NbO$_8$Tl$_6$V (Amm2), +1.6% biaxial strain in the (001) plane, other dimensions held | PBE | calculated minimum direct band gap 2.270 eV
AlCu$_2$InO$_4$ (P$\bar{3}$m1) | PBEsol | mean atomic volume 11.8 Å³/atom
O$_6$Se$_2$TiZr$_3$ (Pm), at 12 GPa | SCAN (remark: doubtful) | CBM effective mass 2.33 m₀
Co$_5$NiPd (Cm) | BLYP (remark: doubtful: it includes the strain energy of another functional's geometry) | ΔH$_f$ 0.07 eV/atom
AsNb$_2$P$_3$ (Cm) | PBE | mean atomic volume 16.7 Å³/atom
B2 RuSc (Pm$\bar{3}$m), at 12 GPa | PBE (remark: without LO-TO splitting) | highest-frequency Γ mode without LO–TO splitting 236 cm⁻¹
Cr$_3$Ge (Pm$\bar{3}$n), -3% uniaxial strain along [110], other dimensions held | LDA | D(E) averaged from about 0.2 eV below to about 0.2 eV above E$_F$ 0.712 states/eV per atom
La$_2$LuO$_6$Y (P3m1), -0.75% biaxial strain in the (0001) plane | PBE | energy difference ΔE with respect to the unstrained lattice 1.399 meV per atom | avg. in-plane stress (+ = tension) -1.962 GPa
GeSi$_2$ (I$\bar{4}$m2), +0.5% biaxial strain in the (001) plane | GFN1-xTB (tight binding) | mean atomic volume 22.9 Å³/atom
Ge$_{11}$Sn$_3$ (Cm) | PBEsol | D(E) averaged from about 0.4 eV below to about 0.4 eV above E$_F$ 0.068 states/eV per atom
CaIn$_2$Li (F$\bar{4}$3m) | PBEsol | a 7.171 angstrom | volumetric mass density 4.983 g/cc | mean nearest-neighbour (NN) spacing 3.105 angstrom
GeSb2Te4, sheet, -1% uniaxial strain along a shortest lattice vector | HSE06@PBE | calculated minimum direct band gap 1.159 eV
NTi | r2SCAN+rVV10 | second-order elastic constant C$_{44}$ 182.2 GPa | Poisson's ratio (Voigt–Reuss–Hill average) 0.221 | polycrystalline P-wave velocity 10.31 km/s | v$_t$ (polycrystal) 6.173 km/s | Θ$_D$ (elastic) 962.6 K; vs experiment: C44 163 GPa (cubic), Poisson's ratio 0.19 (cubic), longitudinal speed of sound 9.4 km/s (Brillouin scattering), transverse speed of sound 5.72 km/s (Brillouin scattering), Debye temperature 636 K (B1, calorimetric, computed per mole of metal atoms, not per mole of all atoms, low-temperature specific heat)
Al$_2$CoRh (Fm$\bar{3}$m) | SevenNet-0 (machine-learned potential) | bulk modulus B$_0$ 189 GPa
CrO$_4$V (P$\bar{4}$2$_1$m), -2.4% biaxial strain in the (100) plane | PET-OMat-S (machine-learned potential) | mean atomic volume 10.1 Å³/atom; vs experiment: unstrained CrO4V (Cmcm): volume 11.38 Å³/atom (diffraction)
GeSc2Te4, sheet | PBEsol | CBM effective mass 1.32 m₀
Ag$_3$As (P6$_3$/mmc) | PET-OMAD-S (machine-learned potential) | mean atomic volume 18.2 Å³/atom
Mg$_3$S$_4$Zn (Pm$\bar{3}$m), -2.25% biaxial strain in the (001) plane | PBEsol | energy difference ΔE with respect to the unstrained lattice 10.79 meV per atom | avg. in-plane stress (+ = tension) -4.524 GPa
Bi2O2Se (I4/mmm), +0.8% biaxial strain in the (001) plane | PBEsol | energy difference ΔE with respect to the unstrained lattice 1.312 meV per atom | avg. in-plane stress (+ = tension) 1.600 GPa
MoNa$_2$O$_6$Re (R$\bar{3}$) | PBE+U | D(E) averaged from about 0.2 eV below to about 0.2 eV above E$_F$ 0.275 states/eV per atom
LaRu4P12 (Im-3), +1% uniaxial strain along [001] | PBEsol | D(E) averaged from about 0.4 eV below to about 0.4 eV above E$_F$ 0.209 states/eV per atom | energy difference ΔE with respect to the unstrained lattice 1.187 meV per atom | tension-positive uniaxial stress 2.524 GPa
cubic elpasolite Cs$_2$F$_6$NaY | r2SCAN | calculated minimum direct band gap 7.756 eV
MgHg3S3Se (Pm), -1% biaxial strain in the (001) plane | optB88-vdW | calculated minimum direct band gap 0.192 eV
In2Ga2AlAs5 (R3m), +1.2% shear strain between [11-20] and [1-100] | PBEsol | calculated E$_{gap}$ 0.00 eV
alpha-quartz SiO2 (P3121) | rigid-ion Morse (force field) | mean atomic volume 12.7 Å³/atom; vs experiment: volume 12.57 Å³/atom (diffraction)
NaNdS$_2$ (R$\bar{3}$m), -1% biaxial strain in the (0001) plane | PET-OMat-S+D3(BJ) (machine-learned potential) | minimum optical phonon frequency ω$_{min}$ at the Γ point (imaginary modes negative) 123.0 cm⁻¹
SiSn (R$\bar{3}$m) | optB88-vdW | mean atomic volume 28.2 Å³/atom
B6P (R-3m) | PET-OMat-S (machine-learned potential) | minimum optical phonon frequency ω$_{min}$ at the Γ point (imaginary modes negative) 331.9 cm⁻¹
Mo$_3$N$_4$Zr (P$\bar{3}$m1), +1.12% shear strain between [1-100] and [0001] | r2SCAN | mean nearest-neighbour (NN) spacing 2.176 angstrom | shortest bond length from Mo to its first coordination sphere 2.157 angstrom | maximum first-shell bond length around molybdenum 2.211 angstrom
CaF2-type NiSi$_2$ | revPBE | mean atomic volume 13.6 Å³/atom; vs experiment: volume 13.17 Å³/atom (diffraction)
Cl$_2$Fe (C2/m) | rSCAN (remark: not the ground state; doubtful) | D(E) averaged from about 0.4 eV below to about 0.4 eV above E$_F$ 0.747 states/eV per atom
GeBiSb3S7 (P3m1) | rVV10 | calculated minimum direct band gap 0.431 eV